When NaRuO3 (P21/m, no. 11) is calculated with TPSS, the computed energy gap is 0.00 eV.

When Zr3Rh (Pm-3n, no. 223) is calculated with PBEsol, the average volume per atom is 19.3 A^3/atom.

We ran PET-OMat-S (machine-learned potential) on Zn2GeSiN4 (I-42m, no. 121) and found that its frequency of the lowest Γ-point optical mode (negative values denote imaginary frequencies) is 175.8 cm⁻¹.

When PbSnSeTe (Amm2, no. 38) is calculated with r2SCAN+rVV10, the computed smallest direct gap is 0.607 eV.

We ran PBEsol on Zr2TiAg3 (P4/mmm, no. 123) (using the Zr2TiZn3 cell parameters) and found that its DOS within ~0.2 eV of EF is 1.232 states/eV per atom, its spin polarisation of the electronic states near the Fermi level is 4.25 % and its largest atomic spin magnetic moment is 0.459 μ_B.

We ran LDA on Na3CrH6 (C2/m) (-0.5% biaxial strain in the (001) plane) and found that its electron effective mass m* is 0.91 mₑ.

We ran PBEsol on Rh6PdCu (C2/m, no. 12) ((001) in-plane biaxial strain of -0.75%) and found that its DOS within ~0.4 eV of EF is 1.318 states/eV per atom, its elastic strain energy is 2.059 meV/atom and its avg. in-plane stress (+ = tension) is -3.410 GPa.

We ran PBEsol on Ag2Li2TiS4 (I-42m, no. 121) and found that its electron effective mass m* is 1.33 mₑ.

When NbAu2 (P6/mmm) (-4.5% biaxial strain in the (11-20) plane, other dimensions held) is calculated with r²SCAN (remark: doubtful), the average Fermi velocity is 6.490 10⁵ m/s.

We ran PBEsol on CaBiF6 (P3, no. 143) and found that its density is 3.791 g cm⁻³, its average distance from each atom to its closest neighbor is 2.108 Å, its unit-cell parameter a is 6.052 Å and its c-axis length is 15.04 Å.

When BaGa2Se4 (Cccm, no. 66) is calculated with SCAN, the computed energy gap is 2.21 eV.

We ran LAK on GaAlN2 (P3m1, no. 156) (P3m1 atomic arrangement with 38% mixed pairs) (remark: doubtful: it includes the strain energy of another functional's geometry) and found that its E_f is -1.14 eV per atom.

We ran HSE06 on BaCaBiBr (R-3m, no. 166) (under uniaxial strain of -1.5% in the [1-100] direction) and found that its computed smallest direct gap is 2.432 eV.

When CsBe4As3 (P4/mmm, no. 123) is calculated with PBEsol+D3, the directionally averaged hole effective mass (harmonic mean) is 0.238 mₑ.

When RbYIn2Cl6 (R3, no. 146) is calculated with PBEsol, the directionally averaged hole effective mass (harmonic mean) is 1.758 mₑ.

We ran PBEsol+SOC on V2IrNi2Si4 (P3m1) and found that its DOS within ~0.2 eV of EF is 0.549 states/eV per atom, its largest atomic spin magnetic moment is 0.624 μ_B and its maximum absolute site-resolved orbital moment m_orb is 0.016 μ_B.

When Mo2CrTaN4 (P-3m1) is calculated with BLYP, the average volume per atom is 10.3 A^3/atom.

We ran PBEsol on Al7NP3As3 (R3m, no. 160) (using the Ga7NP3As3 cell parameters) (remark: doubtful: the gap is so narrow that the bands may be inverted) and found that its electron effective mass m* is 0.18 mₑ.

When Sr2Au6In (Fm-3m, no. 225) (at p = 1.5 GPa) is calculated with BLYP, the DOS within ~0.2 eV of EF is 0.241 states/eV per atom.

When La2SeH4 (R-3m) is calculated with MACE-MPA-0 (machine-learned potential), the E_f is -1.06 eV per atom.

We ran HISS on HgSnSeTe (Amm2, no. 38) and found that its computed energy gap is 0.00 eV.

When MgPb3S2Se2 (R3m, no. 160) is calculated with OFR2, the electron effective mass m* is 0.26 mₑ.

We ran HLE16 on N (C2/m, no. 12) (at p = 0.5 GPa) and found that its computed energy gap is 7.72 eV. When N2 (Pa-3) is measured, the optical gap is 8.5 eV (film, 6 K, VUV absorption).

When PbMnWO6 (P312, no. 149) (using the BaMnWO6 cell parameters) is calculated with vdW-DF-C09, the largest atomic spin magnetic moment is 2.700 μ_B.

We ran SevenNet-0 (machine-learned potential) on NaSeO2F (P21/m, no. 11) and found that its frequency of the lowest Γ-point optical mode (negative values denote imaginary frequencies) is 26.69 cm⁻¹.

We ran PBEsol+DMFT on Hf3MnPd12 (P4/mmm) (+1.5% shear strain between [001] and [110]) and found that its largest long-lived d-shell local moment in the paramagnetic state is 4.169 μ_B and its highest instantaneous on-site magnetic moment of the d electrons is 4.237 μ_B.

When YBiO2Se (Cmcm, no. 63) ((100) plane strained biaxially by +2.4%, remaining dimensions unchanged) is calculated with M06-SX, the computed energy gap is 2.33 eV.

We ran MACE-MPA-0 (machine-learned potential) on Y2Fe2CGe2 (C2/m, no. 12) (remark: without LO-TO splitting) and found that its highest phonon wavenumber at q = 0 (without LO–TO splitting) is 821 cm⁻¹.

We ran r2SCAN+SOC on LuZr4In (Cmmm, no. 65) and found that its E_f is -0.18 eV per atom.

When Ta3V3N10 (Amm2, no. 38) ((001) in-plane biaxial strain of +1%) is calculated with r²SCAN, the average volume per atom is 11.9 A^3/atom.

We ran optB88-vdW on YHBrI (P-3m1) and found that its G_VRH is 20.01 GPa, its E_Hill is 50.04 GPa, its stiffness matrix element C11 is 95.25 GPa, its stiffness matrix element C12 is 24.69 GPa and its stiffness matrix element C13 is 11.81 GPa.

When Ti2CoMg (F-43m, no. 216) is calculated with LDA, the computed energy gap is 0.00 eV.